Calculated properties

When indium on the tantalum site (In_Ta) in D022 tantalum trialuminide (sublattice concentration 1/9) is calculated with LDA, the density of states N(E) averaged over approximately EF ± 0.4 eV is 0.275 states/eV per atom.
When WAs2 (C2/m) is calculated with optB86b-vdW, the density of states N(E) averaged over approximately EF ± 0.4 eV is 0.407 states/eV per atom.
We ran HSE06 on CaBe2N2 (I4/mcm) and found that its volume is 10.5 A^3/atom. Experimentally, CaBe2N2 (I4/mcm) has a volume of 10.64 Å³/atom (diffraction).
When ZrSn4S2Se8 (No. 8) is calculated with r2SCAN-L, the effective mass of electrons is 0.66 m_0.
We ran TASK on MgHg3STe3 (No. 38) and found that its effective mass of electrons is 0.05 m_0.
We ran PBEsol on a neutral missing strontium atom (v_Sr) in SrIrCuZn (No. 160) (32-atom supercell, elemental reference states) and found that its defect formation energy is 3.30 eV.
We ran r2SCAN+rVV10 on the (010) surface of NaNiO2 (P21/c) (13.5 Å film) and found that its net magnetic moment μ is 0.25 Bohr magnetons per atom.
When the (100) surface of HfNi2Cu (I4/mmm) (5.6 Å film) is calculated with r2SCAN, the workfunction is 4.14 eV.
We ran r2SCAN+rVV10 on the (110) facet of Ni4Si (No. 87) (7.7 Å thick) and found that its density of states N(E) averaged over approximately EF ± 0.2 eV is 1.201 states/eV per atom.
When the (100) facet of SiSn (No. 5) (film thickness: 3.8 Å, termination: H) is calculated with HSE06, the nucleus-to-nucleus film thickness excluding hydrogen atoms is 3.351 Å and the minimum pair distance r_min (H atoms omitted) is 2.335 Å.
We ran HSE06 on the (110) facet of CaZnSn (No. 216) (9.3 Å thick) (remark: doubtful: it includes the strain energy of another functional's geometry) and found that its γ_surf is 0.74 J/m².
When zinc on the lithium site (Zn_Li) (site 1 of 2) in Li2PbGeCl6 (No. 146) (sublattice concentration 1/6) is calculated with LDA+U, the total magnetization of the cell is 1 μB and the highest spin moment of any atom is 0.466 μB.
When a neutral missing barium atom (v_Ba) in Ba2MnReO6 (No. 139) (30-atom supercell, elemental reference states) is calculated with HSE06 (remark: doubtful: it includes the strain energy of another functional's geometry), the defect formation energy is 4.75 eV.
When Cd substituting for Ga (site 6 of 8) in Ga8TeSe5S2 (P1) (1 in 16) is calculated with TASK (remark: doubtful: the moment doesn't fit the electron count, so bands are partly filled on this k-mesh), the total magnetization of the cell is 0.556 μB and the highest spin moment of any atom is 0.045 μB.
When the (010) facet of Ag2ZnIn2S5 (No. 8) (6.0 Å thick) is calculated with HSE06, the VBM depth below vacuum is 5.46 eV.
When the (11-20) facet of AlP3 (No. 166) (10.6 Å thick) is calculated with r2SCAN, the VBM depth below vacuum is 5.17 eV.
When phosphorus on the oxygen site (P_O) (next to 1 Ti) in potassium dititanate (No. 12) (sublattice concentration 1/20) is calculated with r2SCAN+D3(BJ) (remark: doubtful: it includes the strain energy of another functional's geometry), the substitution energy is 5.93 eV.
When the (101) facet of tetragonal silver tantalate (4.8 Å thick) is calculated with HSE06 (remark: doubtful: the cells may differ in a second way, such as a distortion that only some of them made, so their differences needn't come from the stated change), the calculated direct gap Eg,dir is 3.670 eV.
We ran PET-OMAD-S (machine-learned potential) on RhPd4Zn5 (No. 123) and found that its second-order elastic constant C11 is 160.1 GPa, its second-order elastic constant C12 is 164.6 GPa, its second-order elastic constant C13 is 141.1 GPa, its second-order elastic constant C33 is 194.4 GPa and its second-order elastic constant C44 is 87.52 GPa.
When the (100) facet of AlBiO4 (No. 65) (6.5 Å thick) is calculated with MACE-MPA-0 (machine-learned potential), the γ_surf is 1.00 J/m².
When tin on the copper site (Sn_Cu) in Cu2SiS3 (No. 36) (sublattice concentration 1/12) is calculated with LDA (remark: doubtful: it includes the strain energy of another functional's geometry), the substitution energy is 2.25 eV.
We ran MACE-MPA-0 (machine-learned potential) on YMnSiN (No. 129) and found that its isotropic shear modulus μ (Hill approximation) is 67.63 GPa, its Young's modulus (Voigt–Reuss–Hill average) is 174.1 GPa, its second-order elastic constant C11 is 170.6 GPa, its second-order elastic constant C12 is 106.2 GPa, its second-order elastic constant C13 is 106.8 GPa and its second-order elastic constant C33 is 276.8 GPa.
We ran PBEsol on cesium carbonate (No. 14) and found that its cell parameter a is 6.113 Å, its b-axis length is 10.32 Å and its unit-cell parameter c is 8.001 Å.
When Fe2Rh5AuAl4 (No. 139) is calculated with PBEsol, the D_calc is 9.552 g/cm3, the ⟨dNN⟩ is 2.556 Å, the cell parameter a is 4.077 Å, the unit-cell parameter c is 19.48 Å, the mean Rh–neighbor distance (8 nearest neighbors) is 2.590 Å and the mean Au–neighbor distance (8 nearest neighbors) is 2.691 Å.
We ran WC on SC16 GaAs (Pa-3) (remark: doubtful: it includes the strain energy of another functional's geometry) and found that its formation energy per atom is -0.21 eV/atom. As measured, GaAs (F-43m) has a formation enthalpy of -17 kcal/mol (298 K).
We ran r2SCAN on C substituting for S (site 2 of 2) in HfZr3S6 (C2/m) (1 in 18) (remark: doubtful: the cells may differ in a second way, such as a distortion that only some of them made, so their differences needn't come from the stated change) and found that its substitution energy is 2.57 eV.
We ran HSE06 on Mg2TiGa (P4/mmm) and found that its density of states N(E) averaged over approximately EF ± 0.4 eV is 0.430 states/eV per atom.
We ran r2SCAN on a neutral missing iridium atom (v_Ir) in IrRh3 (No. 47) (supercell of 32 atoms) and found that its mean outward relaxation of the nearest neighbours around the defect is -0.022 Å and its largest host-atom relaxation distance is 0.033 Å.
When cadmium on the zinc site (Cd_Zn) in Mg2ZnSSe2 (No. 36) (sublattice concentration 1/8) is calculated with WC, the calculated widest gap in the density of states around EF is 2.173 eV and the calculated HOMO-LUMO energy gap ΔEHL is 2.173 eV.
When BaAu2SiS3Se (P1) is calculated with PBEsol, the formation energy per atom is -0.84 eV/atom.
We ran HSE06 on lithium niobate-type magnesium titanate and found that its cell parameter a is 5.060 Å and its unit-cell parameter c is 13.70 Å. As measured, it has a = 5.077, c = 13.716 Å (LiNbO3-type, quenched from 21 GPa and 1600 °C, measured at ambient pressure, powder X-ray diffraction).
We ran r2SCAN on a neutral missing hafnium atom (v_Hf) in Hf6NO (No. 148) (supercell of 32 atoms) and found that its mean outward relaxation of the nearest neighbours around the defect is 0.035 Å and its largest host-atom relaxation distance is 0.096 Å.